Simulation summary

Compound	Symmetry	System	Method	Volume [Å³ per atom]	measured
WN	Pm-3m	-2% biaxial strain in the (001) plane	LDA	10.9	unstrained WN (P-6m2): volume = 10.23 Å³/atom (diffraction)
KH₂PO₃S	Cm, monoclinic	-	r²SCAN	14.2	volume = 14.40 Å³/atom (293 K, diffraction)
NbNi	Pmma, orthorhombic	-	HSE06	13.9	-
Ca₆SeTeS₄	C2, monoclinic	-	r2SCAN+D3(BJ)-ATM	24.7	-
GaGePb	R-3m, rhombohedral	-	optPBE-vdW	29.8	-
Li₂InGaTe₄	I-4, tetragonal	-	HSE06	31.6	-
HfZrSnS₆	R3, rhombohedral	-	vdW-DF3-opt1	22.5	-
Ba2SnO4	Fddd	-	r²SCAN	20.2	Ba2SnO4 (I4/mmm): volume = 16.17 Å³/atom (diffraction)